Simulation summary

1. GaAl$_{2}$Sb$_{3}$ (space group P3m1, No. 156), under uniaxial strain of +2.4% in the [0001] direction, other dimensions fixed: DFT (PBE) mean distance to the nearest neighbour 2.711 Å, shortest distance from Ga to its first shell of neighbours 2.711 Å, longest distance from Ga to its first shell of neighbours 2.734 Å
2. MnCoAlSi (space group F-43m, No. 216): vdW-DF-C09 mean Fermi velocity 3.082 10⁵ m/s, shear modulus (Hill average) 120.4 GPa, Young's modulus (Hill average) 304.4 GPa, elastic constant C11 351.4 GPa, elastic constant C12 147.8 GPa, elastic constant C44 134.6 GPa
3. ordered Hf$_{0.25}$Zr$_{0.25}$Ti$_{0.5}$O$_{2}$ (space group I-4, No. 82): DFT (PBE) hole mass (harmonic mean over directions) 1.808 m_e
4. Ta3IrO8 (space group P2/m): DFT (LDA) (remark: doubtful) density of states within about 0.4 eV of the Fermi level 0.322 states/eV per atom
5. Li$_{3}$SbO$_{4}$ (space group Pmn2$_{1}$, No. 31): PET-OMAD-S (machine-learned potential) lowest optical phonon at the zone centre (negative if imaginary) 94.92 cm⁻¹
6. Zr4Co2In5 (space group P2/m): DFT (PBE) lattice constant a 7.559 Å, lattice constant b 3.303 Å, lattice constant c 9.094 Å, β of the conventional cell 94.90 °
7. WAs$_{2}$ (space group I4/mmm, No. 139): LDA (VWN) density of states within about 0.2 eV of the Fermi level 0.651 states/eV per atom, mean Fermi velocity 5.684 10⁵ m/s
8. HfSSe (space group R3m), +1.2% uniaxial strain along [1-100]: HSE06@PBE computed band gap 1.04 eV
9. LaRu$_{2}$Ge$_{2}$ (space group I4/mmm, No. 139), -1% isotropic strain within the (110) plane: DFT (PBEsol) strain normal to the (110) plane 0.644 %
10. Ti$_{5}$Mo$_{2}$C$_{3}$N$_{4}$ (space group Cm, No. 8), +1.5% isotropic strain within the (001) plane: DFT (PBE) computed band gap 0.00 eV
11. In3Ga5Se6S2 (space group P3m1): HSE06@PBE computed smallest direct gap 1.486 eV
12. Zr5CuPb3 (space group P63/mcm), at 1 GPa: MACE-MPA-0 (machine-learned potential) (remark: without LO-TO splitting) highest zone-center phonon frequency 206 cm⁻¹
13. Pb2F2ClBr (space group P4mm), +3% uniaxial strain along [100], other dimensions held: DFT (PBE) lowest optical phonon at the zone centre (negative if imaginary) -33.35 cm⁻¹, mean electronic relative permittivity 4.701, long-wavelength refractive index (mean over directions) 2.168
14. moissanite-6H (SiC), +1% [11-20] uniaxial strain: WC volume 10.6 Å³ per atom [measured: unstrained SiC (6-layer polytype, P63mc): volume = 10.36 Å³/atom (diffraction)]
15. Sc$_{2}$In$_{3}$AlN$_{6}$ (space group Pm, No. 6): hybrid DFT (HSE06) computed smallest direct gap 2.908 eV
16. ZnTe (space group F-43m, No. 216): DFT (PBE) density 5.460 g/cm³, mean distance to the nearest neighbour 2.671 Å, lattice constant a 6.169 Å, mean distance from the Te site to its 4 nearest neighbours 2.671 Å [measured: density = 5.636 g/cm³ (zincblende), a = 6.104 Å (cubic, 300 K)]